Computed values

Task: estimate the r²SCAN result for K3PtF [Pm-3m].
Answer: shallow-donor binding energy in the hydrogenic effective-mass approximation 33.31 meV, donor Bohr radius 13.7 Å and static permittivity ε_s in the screened Coulomb potential of a point charge 16.5

Q: What does r²SCAN give for a Zr2HfSi(001) slab [P42/n]?
A: The E_surf is 1.95 J/m^2.

Task: estimate the r²SCAN result for PbMn4Ge [P4/nmm].
Answer: volume per atom 17.3 Å³ per atom

Task: estimate the r²SCAN result for a Pt2B(10-11) slab [P63/mmc].
Answer: E_surf 1.26 J/m^2

Q: What does r2SCAN+rVV10 give for InBiBa2Se5 [Cmc21]?
A: The net magnetization is 0.00 μB/atom.

Task: estimate the r2SCAN+U result for MnNi27O28 [C2/m].
Answer: formation enthalpy -1.26 eV atom⁻¹

Q: What does r²SCAN give for CrCoB8 [P2/m] (remark: the magnetic order is undecided)?
A: The lowest energy among non-FM spin configurations, referenced to FM is -19.5 meV per magnetic atom.

Q: What does HSE give for ordered Ge0.125Si0.875 [P63mc]?
A: The calculated bandgap energy is 0.78 eV.

Q: What does r²SCAN give for Si3AsH6 [P-3]?
A: The net magnetization is 0.00 μB/atom.

Q: What does HSE give for Mn11GaGe11BO36 [P1]?
A: The volume per atom is 11.6 Å³ per atom.

Task: estimate the HSE result for Cu2SrBaTeSeF2 [P4/nmm].
Answer: calculated smallest direct gap 1.98 eV and volumetric mass density 5.95 g/cc

Task: estimate the r²SCAN result for Sr6C32F7 [R3].
Answer: shear modulus G 60 GPa and Young's modulus (Y) 145 GPa

Task: estimate the r2SCAN+rVV10 result for an In4Mg3(171) slab [Cmmm].
Answer: E_surf 0.60 J/m^2

Q: What does r²SCAN give for alpha-ThC2?
A: The net magnetization is 0.00 μB/atom.

Task: estimate the r2SCANh result for WNb7IrTi7La8O48 [P1].
Answer: volume per atom 12.6 Å³ per atom

Task: estimate the an estimate of Ce³⁺'s light (PBEsol ΔSCF and a learned potential's force constants) result for Ba4SrH4(CN2)3 [P4/mbm].
Answer: estimated Ce³⁺ Stokes shift 0.68 eV and estimated FWHM of each of the two Ce³⁺ emission bands at room temperature 434 meV

Task: estimate the r2SCAN+rVV10 result for Sn2AuSe4 [R-3m].
Answer: formation enthalpy -0.27 eV atom⁻¹

Task: estimate the r²SCAN result for Mo6Li3NaSe8 [R-3].
Answer: bulk modulus B 58 GPa

Task: estimate the r²SCAN result for Zr6CN5 [C2/m].
Answer: net magnetization 0.00 μB/atom

Task: estimate the r²SCAN result for a neutral N vacancy in CrTi4N5 [I4/mmm].
Answer: vacancy-induced change in total magnetic moment 0.89 μ_B

Q: What does r²SCAN give for a Ga4Cu3Se8(102) slab [P-4] (remark: on the CuGa2Se4 side of (102), with the saddle 0.10 eV below the gas)?
A: The kinetic barrier to dissociative adsorption of H2O gas with the r2SCAN meta-GGA is 0.00 eV.

Task: estimate the r²SCAN result for V16NbTaN18 [Amm2].
Answer: net magnetization 0.00 μB/atom

Q: What does r²SCAN give for Cd2Hf3O8 [C2/m]?
A: The net magnetization is 0.00 μB/atom.

Q: What does r2SCAN+rVV10 give for EuAg7ZnIn7Te12Se4 [P1] (remark: the magnetic order is undecided)?
A: The maximum atomic magnetic moment μ_max is 6.83 μ_B, the saturation magnetisation μ_0M_s is 0.08 T and the lowest energy among non-FM spin configurations, referenced to FM is 0.0 meV per magnetic atom.